Compound, Space group, System, Theory, Remark, Result, measured
HfSiO4, "Cmmm, no. 65", -, rev-vdW-DF2, -, cell volume per atom 10 Å³/atom, HfSiO4 (I41/amd): volume 10.73 Å³/atom (diffraction)
SrCaTi2O6, I-42m, -0.8% biaxial strain in the (001) plane, MACE-MPA-0 (machine-learned potential), -, strain energy 1.403 meV/atom; average in-plane stress (tensile positive) -2.393 GPa, -
Ca2GaSi, "Amm2, no. 38", -, rev-vdW-DF2, -, E_f -0.5 eV atom⁻¹, -
alpha-GaPO4, P3121, -, DFT (r2SCAN), doubtful: it includes the strain energy of another functional's geometry, E_f -2.4 eV atom⁻¹, formation enthalpy -1413 kJ/mol (trigonal)
PtCuAl4, "P4/mmm, no. 123", -, DFT (r2SCAN), -, E_f -0.4 eV atom⁻¹, -
zinc-blende InSb, F-43m, +0.8% uniaxial strain along [111], CHGNet 0.3.0+D3(BJ) (machine-learned potential), -, "strain energy -0.036 meV/atom; uniaxial stress (+ tensile, − compressive) -0.042 GPa", -
ZrSiTe, "P4/nmm, no. 129", keeping the ZrGeTe lattice, PBE+D3(BJ), -, density of electronic states g(E) within roughly 0.2 eV on either side of the Fermi level 0.275 states/eV per atom; isotropic shear modulus μ (Hill approximation) 56.03 GPa; Hill-averaged Young's modulus 137.8 GPa; stiffness matrix element C11 159.9 GPa; stiffness matrix element C12 43.03 GPa; stiffness matrix element C13 67.15 GPa, -
ordered Sn1.5Si0.5C, "P3m1, no. 156", (0001)-plane biaxial strain: +2.4%, r²SCAN+rVV10, -, out-of-plane strain normal to (0001) -0.077 %, -
TiTaRuAl, "Pmmm, no. 47", -, DFT (PBEsol), -, E_f -0.4 eV atom⁻¹, -
ordered Cd0.5Zn0.5O, "P3m1, no. 156", -, DFT (PBEsol), -, E_f -1.2 eV atom⁻¹, -
double perovskite Sr2NiWO6, "I4/m, no. 87", -, BLYP, -, net spin moment 0.2 μB per atom, -
ordered Sn0.5Si0.5O2, "Cmmm, no. 65", (001)-plane biaxial strain: +2.4%, PET-OMAD-S (machine-learned potential), without LO-TO splitting, maximum zone-center phonon frequency (no LO-TO splitting) 776 cm^-1, -
Ge5CSi10, "P1, no. 1", -, DFT (PBE), doubtful: it includes the strain energy of another functional's geometry, E_f 0.1 eV atom⁻¹, -
w-BN, "P63mc, no. 186", uniaxial [0001] strain of +1.5%, DFT (r2SCAN), -, conduction-band effective mass 0.41 mₑ, -
PbCd3Se4, "Cm, no. 8", "(100) biaxial strain, ε_∥ = +2.4%, ε_⊥ = 0", DFT (LDA), -, computed E_g 0.8 eV, -
Li2PdO2, "Immm, no. 71", -, MACE-MPA-0 (machine-learned potential), -, cell volume per atom 11 Å³/atom, volume 10.41 Å³/atom (diffraction)